Computed values

crystal  symmetry  system  theory  result  observed
monoclinic Cd2HgZnTe4  Cm  shear strain of +4.5% between the [001] and [010] directions  DFT-HSE06  ⟨dNN⟩ 2.747 Å; shortest Hg–neighbor distance in the first coordination shell 2.820 Å; longest Hg bond length in the first coordination shell 2.835 Å  -
HfGe  Pnma  -  optB88-vdW  computed band gap 0.0 eV  band gap 0 eV (metallic, no gap)
rhombohedral Mo3Ru3Ga2  R3m  +3% biaxial strain parallel to (0001)  DFT-r2SCAN  cell volume per atom 15 Å3/atom  -
monoclinic Ta2Se3  P21/m  +1.5% uniaxial strain parallel to [100]  TPSS  electronic DOS in a window of about ±0.2 eV centered on the Fermi energy 0.418 states/eV per atom  -
hexagonal UHg2  P6/mmm  +2.4% biaxial strain parallel to (0001)  DFT-PBEsol  magnetic moment 1.1 μ_B/atom  -
trigonal Ni2In  P-3m1  -  RPA@r2SCAN  total energy with respect to the P63/mmc structure -19.86 meV atom⁻¹  -
tetragonal Au5Zn4Ge  P4/mmm  pressurized to 16 GPa  rev-vdW-DF2  electronic DOS in a window of about ±0.2 eV centered on the Fermi energy 0.216 states/eV per atom  -
cubic hafnium orthosilicate  F-43m  -2.4% uniaxial strain parallel to [110]  DFT-r2SCAN  frequency of the lowest Γ-point optical mode (negative values denote imaginary frequencies) -34.42 cm^-1; mean electronic dielectric constant ε∞ 2.157; mean long-wavelength refractive index 1.469  unstrained HfSiO4 (phase not stated): electronic permittivity 3.8